## AgPdK5O2 in P4/mmm, ε_[001] = -1%, uniaxial
HSE results
average volume per atom: 29.4 Å^3/atom

## Co13Rh3 in Cmm2, +1% biaxial strain parallel to (010)
SevenNet-0 (machine-learned potential) results
average volume per atom: 11.5 Å^3/atom

## Cd5Hg2S4Se3 in R3m
PET-OMAD-S (machine-learned potential) results
average volume per atom: 26.3 Å^3/atom

## Ca3MgGe6 in Pm
r2SCAN+SOC results
average volume per atom: 26.5 Å^3/atom

## TiFeCoAl in F-43m
AM05 results
average volume per atom: 11.8 Å^3/atom

## WN in P63mc, +1.6% biaxial strain in the (0001) plane
PET-OMAD-S (machine-learned potential) results
average volume per atom: 10.2 Å^3/atom
experiment: unstrained WN (P-6m2): volume = 10.23 Å³/atom (diffraction)

## FeCeSi2 in Cmcm
LDA results
average volume per atom: 16.0 Å^3/atom

## Ni3Pt5Co2 in C2/m, +1.6% biaxial strain parallel to (001)
PET-OMat-S (machine-learned potential) results
average volume per atom: 13.6 Å^3/atom

## Ir3FeTa4 in I4/mmm
SevenNet-0 (machine-learned potential) results
average volume per atom: 15.9 Å^3/atom

## Co7Mn in Fm-3m
SevenNet-l3i5 (machine-learned potential) results
average volume per atom: 10.4 Å^3/atom

## AlAuPtSc in F-43m
MACE-MPA-0 (machine-learned potential) results
average volume per atom: 17.0 Å^3/atom

## MoPt5Cu4 in P4/mmm, +1% biaxial strain in the (001) plane
GGA-PBEsol results
average volume per atom: 13.7 Å^3/atom

## Ir5NiCr2 in I4/mmm
PET-OMat-S (machine-learned potential) results
average volume per atom: 13.6 Å^3/atom

## Al3Ni3RuTi in Amm2, ε_[100] = -0.8%, uniaxial
r²SCAN results
average volume per atom: 12.5 Å^3/atom

## ordered PbS0.75Te0.25 in Cmmm
GGA-PBEsol results
average volume per atom: 27.6 Å^3/atom

## ReTa3S8 in P-6m2, +3% biaxial strain parallel to (0001)
r2SCAN+D3(BJ) results
average volume per atom: 20.1 Å^3/atom

## GaZnTi6 in Pm-3, +4.5% biaxial strain parallel to (001)
r²SCAN results
average volume per atom: 17.1 Å^3/atom

## NiSr2I in P2_1/m
GGA-PBEsol results
average volume per atom: 31.6 Å^3/atom

## C26H26S2 in P-1, under 3 GPa
rVV10 results
remark: doubtful: the cell isn't fully relaxed
average volume per atom: 7.8 Å^3/atom
experiment: C26H26S2 (P-1) at ambient pressure: volume = 9.44 Å³/atom (120 K, diffraction)

## AlPb3La12 in P4/mmm
HSE results
average volume per atom: 32.6 Å^3/atom

## NiCo2Zr2 in Immm
EAM (force field) results
average volume per atom: 15.1 Å^3/atom

## Pb in Im-3m
MACE-MPA-0 (machine-learned potential) results
average volume per atom: 31.5 Å^3/atom
experiment: Pb (Fm-3m): volume = 30.33 Å³/atom (diffraction)

## Tl2SbBi in P-4m2
r²SCAN results
average volume per atom: 39.3 Å^3/atom

## Ga6NP4As in P3m1
PET-MAD-S 1.6 (machine-learned potential) results
average volume per atom: 19.1 Å^3/atom

## stillwellite-type PbBPO5, under 6 GPa
HSE results
average volume per atom: 11.3 Å^3/atom
experiment: PbBPO5 (P3121) at ambient pressure: volume = 11.55 Å³/atom (diffraction)

## GeMo2C2Sn in I-4m2
GGA-PBEsol results
average volume per atom: 16.6 Å^3/atom

## In2Al10AsP7Sb4 in Cm
SevenNet-0 (machine-learned potential) results
average volume per atom: 24.7 Å^3/atom

## CdHgZn2S4 in I-42m
HSE results
average volume per atom: 22.7 Å^3/atom

## Pt6Rh2CoSc3 in C2/m, -2.4% biaxial strain parallel to (001)
HSE results
average volume per atom: 14.8 Å^3/atom

## AlB2-type NbB2
mBEEF results
average volume per atom: 9.1 Å^3/atom

## GaTl2Cs3O6 in C2/m, +1.5% biaxial strain parallel to (010)
HSE results
average volume per atom: 17.1 Å^3/atom

## HfAu4 in I4/mmm
r2SCAN+D3(BJ)+SOC results
average volume per atom: 17.7 Å^3/atom